DFT results

La4ZnCdAs8 [I-42m]
functional: DFT-PBEsol
average volume per atom: 23.8 Å³/atom

Sn₄Zn₄Te₃Se₅ [No. 35], Cmm2 configuration, 25% heteroatomic pairs
functional: r2SCAN+rVV10
average volume per atom: 28.2 Å³/atom

VTe2 [R3m], at 1.5 GPa
functional: optPBE-vdW
average volume per atom: 25.4 Å³/atom
expt.: VTe2 (C2/m) at ambient pressure: volume 24.47 Å³/atom (diffraction)

Ag₂SnCl₆ [No. 148]
functional: rev-vdW-DF2
average volume per atom: 24.2 Å³/atom

SbIr7 [Fm-3m]
functional: DFT-r2SCAN
average volume per atom: 14.8 Å³/atom

ZrMo₂O₈ [No. 164], uniaxial [112̄0] strain of +1%
functional: rev-vdW-DF2
average volume per atom: 15.3 Å³/atom
expt.: unstrained ZrMo2O8 (C2/c): volume 13.00 Å³/atom (diffraction)

GeBi₂Sb₂S₇ [No. 164]
functional: rVV10
average volume per atom: 25.2 Å³/atom

V₅Mo₃ [No. 123]
functional: DFT-r2SCAN
average volume per atom: 14.1 Å³/atom

Y₃GaO₆ [No. 36], at a pressure of 2.5 GPa
functional: DFT-PBEsol
average volume per atom: 12.8 Å³/atom

Cs₂RbLaF₆ [No. 225]
functional: SOGGA
average volume per atom: 24.1 Å³/atom

rocksalt GeSe [No. 225], at a pressure of 2 GPa
functional: r2SCAN+rVV10
average volume per atom: 21.2 Å³/atom
expt.: GeSe (Pnma) at ambient pressure: volume 22.91 Å³/atom (diffraction)

LiCu₄S₄ [No. 164]
functional: AM05
average volume per atom: 15.3 Å³/atom

Si2C3 [R3m], at 2 GPa
functional: GFN1-xTB (tight binding)
remark: doubtful: it relaxed to a cell whose proportions differ from the given one's by over 8%
average volume per atom: 10.3 Å³/atom

CoNi₃Si₄ [No. 26]
functional: DFT-r2SCAN
average volume per atom: 11.8 Å³/atom

Ga₃BN₃As [No. 8], at a pressure of 9 GPa
functional: DFT-r2SCAN
average volume per atom: 11.7 Å³/atom

Co₄NiPt₄Cu [No. 8], at a pressure of 6 GPa
functional: DFT-PBEsol
average volume per atom: 12.3 Å³/atom

SrNiIn [Pnma]
functional: MACE-MPA-0 (machine-learned potential)
average volume per atom: 23.9 Å³/atom

KAgO2 [Pmmm], -3% biaxial strain in the (001) plane
functional: DFT-r2SCAN
average volume per atom: 15.0 Å³/atom

AuBiS₂ [No. 166]
functional: DFT-PBEsol
average volume per atom: 20.8 Å³/atom

C₆H₈N₂O₂ [No. 14]
functional: HSE06+D3
average volume per atom: 8.6 Å³/atom
expt.: volume 8.64 Å³/atom (173 K, diffraction)

HfTi3Ge2 [P-3m1]
functional: DFT-r2SCAN
average volume per atom: 16.5 Å³/atom

Mn₃NP [No. 63], ↑↓↑↓ spin stacking of (100) planes
functional: DFT-PBEsol
average volume per atom: 10.0 Å³/atom

CuHg₂GaTe₄ [No. 121]
functional: DFT-r2SCAN
average volume per atom: 31.2 Å³/atom

In4AlP4Sb [Imm2], at 1 GPa
functional: CHGNet 0.3.0 (machine-learned potential)
average volume per atom: 26.0 Å³/atom

Co₂AgCuAl₆ [No. 156], at a pressure of 3 GPa
functional: DFT-r2SCAN
average volume per atom: 14.3 Å³/atom

Sn4Ge2Se3Te3 [P2/m], at 4 GPa
functional: DFT-PBEsol
average volume per atom: 25.2 Å³/atom

Sr₃Mg₂P₄ [No. 12]
functional: PET-OMat-S (machine-learned potential)
average volume per atom: 24.7 Å³/atom

NbZr₂C₂ [No. 71]
functional: GAM
average volume per atom: 14.5 Å³/atom

CdZnTe2 [R3m], -1% biaxial strain in the (0001) plane
functional: optB88-vdW
average volume per atom: 32.6 Å³/atom

Zr₂CrWTa₄C₈ [No. 2]
functional: DFT-PBEsol
average volume per atom: 11.0 Å³/atom

Ti₅Ta [No. 189], uniaxial [0001] strain of -2.4%
functional: DFT-HSE06
average volume per atom: 17.2 Å³/atom

Sn₄Ge₁₀SiC [No. 1], (001) plane strained biaxially by -1.5%
functional: GFN1-xTB (tight binding)
average volume per atom: 23.3 Å³/atom